[PBE+U] monoclinic Cs2Rb2Mn2O5 (C2/c): maximum atom-resolved spin moment = 3.910 μB
[PBE] orthorhombic Si2CN4 (Aea2), +1.2% biaxial strain in the (001) plane: average electron effective mass = 1.09 m0
[PBE] rhombohedral Cd2BiTaO6 (R-3) (remark: doubtful): directionally averaged hole effective mass (harmonic mean) = 0.724 m0
[PBE0@PBE] monoclinic InGaAlP3 (Cm), +1.6% biaxial strain in the (100) plane, other dimensions held: calculated direct gap Eg,dir = 2.846 eV
[PBEsol] monoclinic Ge8S3Se5 (C2/m), at 1.5 GPa: volume = 20.2 A^3/atom
[PBE] orthorhombic CoCuGe2 (Pmn21): near-Fermi-level density of states (DOS, window half-width ≈ 0.2 eV) = 0.396 states/eV per atom
[PBEsol] AuCu3-type ScIn3 (Pm-3m), -1.5% biaxial strain in the (111) plane, other dimensions held: ΔE vs. the undeformed cell = 5.161 meV per atom, direction-averaged in-plane stress σip (positive for tension) = -2.484 GPa
[rSCAN] CoNi2B3 (C2/m), at 6 GPa: near-Fermi-level density of states (DOS, window half-width ≈ 0.4 eV) = 0.335 states/eV per atom
[SevenNet-0 (machine-learned potential)] cubic PbHfO3, started as Pm-3m: volume = 14.4 A^3/atom; vs experiment: PbHfO3 (Pbam): volume = 14.12 Å³/atom (diffraction)
[PBEsol] ScAlZrO5 (Amm2), at 6 GPa: average electron effective mass = 1.84 m0
[PBEsol] monoclinic Hf2Ta3O10 (C2/m), on the lattice of Hf2Zr3O10 (remark: doubtful): near-Fermi-level density of states (DOS, window half-width ≈ 0.4 eV) = 0.522 states/eV per atom
[WC] monoclinic GaAl3O6 (Cm), -1% uniaxial strain along [100]: average electron effective mass = 0.34 m0
[PBEsol] tetragonal Co2HfSi2 (I4/mmm), +1.2% biaxial strain in the (001) plane: out-of-plane strain ε⊥ for the (001) orientation = -0.987 %
[PBE+U] CsFeTiO4 (Imm2): heat of formation = -2.59 eV per atom
[PBEsol+D3(BJ)] GeSiAs2Cl2 (Pmm2) (remark: doubtful: it includes the strain energy of another functional's geometry): heat of formation = -0.02 eV per atom
[PBE] Pd3AgCoIn (P3m1): volume = 16.1 A^3/atom
[PET-MAD-S 1.6+D3(BJ) (machine-learned potential)] CaSrF2I2 (R-3m): Hill shear modulus = 9.93 GPa, VRH Young's modulus = 26.05 GPa, elastic constant C11 = 66.55 GPa, elastic constant C12 = 18.06 GPa, elastic constant C13 = 9.55 GPa, elastic constant C33 = 25.21 GPa
[PBEsol] monoclinic TiV3O8 (C2/m): aggregate compressional wave velocity VP = 9.215 km s⁻¹, transverse sound velocity vt of the polycrystalline aggregate = 4.950 km s⁻¹, θD^el = 768.8 K
[Tersoff (force field)] trigonal Ge3Si (P3m1), +0.75% biaxial strain in the (0001) plane (remark: without LO-TO splitting): highest Γ-point phonon frequency = 426 cm⁻¹
[r2SCAN] trigonal Sn2S2TeSe (P3m1) (remark: doubtful: it includes the strain energy of another functional's geometry): heat of formation = -0.32 eV per atom
[GFN1-xTB (tight binding)] trigonal Sn5Si3 (P3m1): K0 = 64 GPa
[r2SCAN] trigonal HgZnSeTe (P3m1): mass density = 6.774 g/cc, nearest-neighbor distance averaged over all atoms = 2.612 Å, a-axis lattice constant = 4.308 Å, unit-cell edge length c = 7.206 Å, mean distance between the selenium site and the 4 closest atoms = 2.593 Å
[PBE] InS, two-dimensional structure: calculated bandgap = 1.99 eV
[PBE0@PBE] chalcopyrite AgGaSe2: calculated bandgap = 1.97 eV; vs experiment: band gap = 1.74 eV (chalcopyrite, direct)